{"compound": "C15 Laves phase Ir2Ce", "method": "optB86b-vdW", "lattice constant a [Å]": 7.581, "lab value": "a = 7.571 Å (C15 Cu2Mg type)"}
{"compound": "LaSbS2Br2", "space_group": "No. 14", "method": "r2SCAN0", "theoretical least direct gap [eV]": 4.09}
{"compound": "InYBa2Se5", "space_group": "No. 36", "method": "rVV10", "volume [Å³ per atom]": 30.7, "lab value": "volume 29.37 Å³/atom (153 K, diffraction)"}
{"compound": "rhombohedral elemental bismuth", "method": "BEEF-vdW", "volume [Å³ per atom]": 38.9, "lab value": "volume 35.39 Å³/atom (diffraction)"}